DFT results

- ScN (scandium mononitride) (R3m, #160): PBEsol lowest optical phonon at the zone centre (negative if imaginary) 86.27 cm⁻¹, mean electronic relative permittivity 6.723, long-wavelength refractive index (mean over directions) 2.593, birefringence (extraordinary less ordinary index) 0.060; vs experiment: ScN (Fm-3m): electronic permittivity 8.3 (film, spectroscopic ellipsometry), refractive index 2.46
- Hf2TiSe6 (R-3): HSE06+D3(BJ) (remark: without LO-TO splitting) highest zone-center phonon frequency 274 cm-1
- La2MgSr (Pmm2, #25), fixed CaMgLa2 cell: r2SCAN density of states within about 0.2 eV of the Fermi level 1.048 states/eV per atom, mean Fermi velocity 2.922 10⁵ m/s, Drude plasma energy (mean over directions) 3.261 eV, resistivity times mean free path, ρλ (mean over directions) 18.11 10⁻¹⁶ Ω m²
- Au2BaGa2Mg (P-3m1, #164): PBEsol (remark: without LO-TO splitting) highest zone-center phonon frequency 226 cm-1